Calculated properties

Compound  Space group  Case  Method  Remark  Result  measured
GeHf2O6  C222  -  PBEsol  -  density ρ 4.386 g/cc; average nearest-neighbor distance 1.840 angstrom; a-axis lattice constant 6.029 angstrom; unit cell dimension b 10.12 angstrom; lattice parameter c 6.520 angstrom; mean distance between the hafnium site and the 4 closest atoms 1.943 angstrom  -
Ge5Si  P3m1, No. 156  +2% equibiaxial strain in (0001), other strain components zero  GFN1-xTB (tight binding)  -  energy difference ΔE with respect to the unstrained lattice 9.251 meV per atom; mean in-plane stress σ∥ (positive = tensile) 2.914 GPa  -
CoAgBr2  R3m  -  PBE  -  calculated band-gap energy 0.0 eV  -
hafnium niobium oxide Hf3NbO8  P-4m2, No. 115  -  SCAN  doubtful  density of states within about 0.4 eV of the Fermi energy 0.259 states/eV per atom  -
ordered AlAs0.75Sb0.25  Cm, No. 8  -  SevenNet-l3i5+D3(BJ) (machine-learned potential)  -  B0 63 GPa  -
phenacite-type germanium(IV) nitride  -  +3.6% strain along the [1-100] axis, no transverse cell relaxation  PBEsol  doubtful  direction-averaged hole mass mh (harmonic mean) 3.889 m0; energy difference ΔE with respect to the unstrained lattice 14.08 meV per atom  -
SnPBr  P3m1  at 0.5 GPa  r²SCAN+rVV10  -  lowest optical phonon frequency at Γ (imaginary shown as negative) 16.38 1/cm  -
scandium ruthenium nickel carbide Sc2Ru3Ni3C2  P-4m2, No. 115  under biaxial strain of -1% in the (001) plane  PBE  -  density of states within about 0.2 eV of the Fermi energy 0.639 states/eV per atom; energy difference ΔE with respect to the unstrained lattice 3.068 meV per atom; mean in-plane stress σ∥ (positive = tensile) -3.971 GPa  -
CoAl2  P-3m1  at 8 GPa  r2SCAN  -  calculated band-gap energy 0.0 eV  -
ZIS  Ama2, No. 40  -  PET-OMat-S (machine-learned potential)  -  atomic volume 25 Å3/atom  ZnIn2S4 (R3m): volume 22.65 Å³/atom (diffraction)
titanium vanadium germanide TiVGe4  F222, No. 22  under biaxial strain of -2.4% in the (001) plane  PBE  -  density of states within about 0.2 eV of the Fermi energy 0.381 states/eV per atom  -
ZrGe3O8  Cmmm, No. 65  -  PBEsol  -  lowest optical phonon frequency at Γ (imaginary shown as negative) 49.34 1/cm; mean electronic dielectric constant ε∞ 4.751; directionally averaged long-wavelength refractive index 2.180  -